Simulation summary

formula, symmetry, case, theory, remark, result, experiment
Al5AsSb4, Imm2, "(100) surface, 8.6 Å film", hybrid DFT (HSE06), -, electron affinity (EA) 3.99 eV, -
Pd5SnSi, "P4/mmm, no. 123", "neutral tin-site vacancy (V_Sn), relative to the pure elements, supercell of 28 atoms", DFT (PBEsol), -, defect formation enthalpy ΔH_f 3.78 eV, -
scheelite-type CsTcO4, "I41/a, no. 88", "(0 0 1) face, d_slab = 10.4 Å", MACE-MPA-0 (machine-learned potential), -, specific surface energy 0.20 J m-2, -
YRh2B2C, "I4/mmm, no. 139", "(1 0 0) face, d_slab = 3.7 Å", DFT (PBEsol), -, specific surface energy 2.10 J m-2, -
Ga4Bi3SbS8, R-3m, -, MS1, doubtful: it includes the strain energy of another functional's geometry, "E_mix (ref. GaBiS2 and GaSbS2, both R-3m) 2.007 meV/atom", -
Ca5ZnO6, "C2/m, no. 12", "(0 1 0) face, d_slab = 5.0 Å", DFT (r2SCAN), -, electron affinity (EA) 1.51 eV, -
Hf7NbIn4, "Cm, no. 8", -, DFT (r2SCAN), -, compression modulus 115 GPa, -
CaMgLa2, P4/mmm, -, rMS-RPBEl, -, "near-Fermi-level density of states (DOS, window half-width ≈ 0.4 eV) 1.168 states/eV per atom", -
W3Cr, "Fm-3m, no. 225", "vanadium on the chromium site, substitution level 1/8", DFT (PBEsol), doubtful, substitution energy -0.71 eV, -
Y5Ir4Ni, P4/mmm, "(101) surface, 9.8 Å film", DFT (PBEsol), -, "near-Fermi-level density of states (DOS, window half-width ≈ 0.2 eV) 0.660 states/eV per atom", -
SrAg2GaGe, "I4mm, no. 107", "zinc on the silver site (Zn_Ag), substitution level 1/10", DFT (PBEsol), -, substitution energy -0.15 eV, -
C40 TaSi2, P6422, -, DFT (r2SCAN), -, average volume per atom 14.4 Å³/atom, volume 14.47 Å³/atom (diffraction)
Ni2AuAgSn4, "C2/m, no. 12", "(0 1 0) face, d_slab = 6.1 Å", DFT (r2SCAN), -, mean nearest-neighbour (NN) spacing 2.568 Å; film thickness (nucleus to nucleus) 4.074 Å; closest atom–atom distance 2.505 Å, -
NbTi5Si6, "Immm, no. 71", "arsenic on the silicon site (As_Si) (site 1 of 3), substitution level 1/12", r²SCAN+SOC, doubtful: it includes the strain energy of another functional's geometry, substitution energy 0.00 eV, -
RuPt, "R-3m, no. 166", "(10-11) face, d_slab = 9.3 Å", DFT (r2SCAN), -, mean nearest-neighbour (NN) spacing 2.622 Å; film thickness (nucleus to nucleus) 8.624 Å; closest atom–atom distance 2.513 Å, -
Sc2Mn3ZnCd3, "Cm, no. 8", -, DFT (r2SCAN), doubtful, "E_mix (ref. Sc2Mn3Zn4 and Sc2Mn3Cd4, both Fmmm) 181.5 meV/atom", -
Tl2Cu2ZrS4, "C2/m, no. 12", "(0 1 0) face, d_slab = 5.6 Å", DFT (PBEsol), -, specific surface energy 0.52 J m-2, -
Y3Rh2ZnAu2, Ama2, -, DFT (PBEsol), -, "near-Fermi-level density of states (DOS, window half-width ≈ 0.4 eV) 0.603 states/eV per atom; E_mix (ref. Y3Rh2Au3 and Y3Rh2Zn3, both P-62m) -18.37 meV/atom", -
chalcopyrite-type ZnSnSb2, -, "chromium on the tin site (Cr_Sn), substitution level 1/8", hybrid DFT (HSE06), doubtful: it includes the strain energy of another functional's geometry, substitution energy 1.55 eV, -
PdNiCu, I4mm, "(110) surface, 7.5 Å film", DFT (r2SCAN), -, specific surface energy 1.80 J m-2, -
Ga5BAs6, Pm, -, DFT (LDA), -, average volume per atom 20.7 Å³/atom, -
Co3NiPt4, "P1, no. 1", -, EAM (force field), -, "isotropic shear modulus μ (Hill approximation) 60.50 GPa; Young's modulus E in the Hill approximation 166.8 GPa; largest normal-mode wavenumber at the simulation cell's Brillouin-zone center 254.6 cm^-1; E_mix (ref. NiPt and CoPt, both C2/m) 0.734 meV/atom; Hill-averaged Poisson ratio 0.378; isotropic aggregate V_P 4.332 km s⁻¹", -
LuCuZnAs2, P3m1, "neutral Cu interstitial, 30-atom cell, from the pure elements", DFT (r2SCAN), -, defect formation enthalpy ΔH_f 1.70 eV, -
SrTa2O6, "P-31m, no. 162", "(11-20) face, d_slab = 10.6 Å", HSEsol+SOC, -, calculated minimum vertical band gap 5.830 eV, "bulk SrTa2O6 (orthorhombic, Pnma): band gap 4.4 eV"
ZrFe4Si2, "P42/mnm, no. 136", "(1 0 0) face, d_slab = 6.8 Å", PBEsol+DMFT, -, maximum dynamically screened moment of a d shell in the paramagnetic state 1.981 μ_B; largest instantaneous d-shell magnetic moment 2.437 μ_B, -
TiIrRhIn, "I-4m2, no. 119", "niobium on the titanium site (Nb_Ti), substitution level 1/8", DFT (LDA), -, "near-Fermi-level density of states (DOS, window half-width ≈ 0.4 eV) 0.442 states/eV per atom", -
ZrTe5, "Cmcm, no. 63", -, rev-vdW-DF2, -, ΔH_f -0.48 eV per atom, -
Cs2BaCd2O4, "C2/m, no. 12", -, DFT (r2SCAN), -, electron effective mass m* 0.41 m_e, -
Au3Sn2Sb2, "C2/m, no. 12", "(1 1 0) face, d_slab = 12.1 Å", vdW-DF3-opt1, -, "near-Fermi-level density of states (DOS, window half-width ≈ 0.2 eV) 0.466 states/eV per atom", -
MgCu2In, -, "(110) surface slab, ca. 11 Å thick, outermost copper exchanged for silver", hybrid DFT (HSE06), -, calculated band-gap energy 0.00 eV, -
Al2PAs, P1, "neutral H interstitial, 32-atom cell", rSCAN, "doubtful: the moment doesn't fit the electron count, so bands are partly filled on this k-mesh", total magnetic moment per cell 0.787 μ_B; maximum local spin moment 0.178 μ_B, -
RbKPtTe2, Imm2, "(100) surface, 6.0 Å film", DFT (r2SCAN), -, mean nearest-neighbour (NN) spacing 2.940 Å; film thickness (nucleus to nucleus) 4.624 Å; closest atom–atom distance 2.530 Å, -